Calculated properties

formula	symmetry	theory	volume [Å³/atom]	experiment
Mg4TeSe2S	P-4m2	r2SCAN	27.0	-
CePt2B	P6222	r2SCAN	17.3	volume 17.15 Å³/atom (diffraction)
HgAsI	P21/m	rev-vdW-DF2	32.1	-
V5C2	C2/c	r2SCAN	10.6	-
Hf15PtC8N8	P1	r2SCAN	12.2	-
Rh18B11	P1	r2SCAN	11.0	-
Nb3B2	P4/mbm	LDA	12.2	-
Sc5Si4	P41212	r2SCAN	18.9	-
ZrTaB4	P6/mmm	r2SCAN	9.7	-
Li23AgMn4Cl32	C2/m	r²SCAN+U	18.4	-
GaAsSe3	Cmc21	rev-vdW-DF2	24.8	-
low-temperature La2WO6	-	r2SCAN	13.9	La2WO6 (Pmn21): volume 15.04 Å³/atom (298 K, diffraction)
Pt2Al3	P-3m1	r2SCAN	15.9	-
MnSnI4	C2/m	r²SCAN+rVV10	37.3	-
Rb2HgSiSe4	I-42m	r2SCAN	29.7	-
SnTe7S16	R-3m	HSE06+D3	23.3	-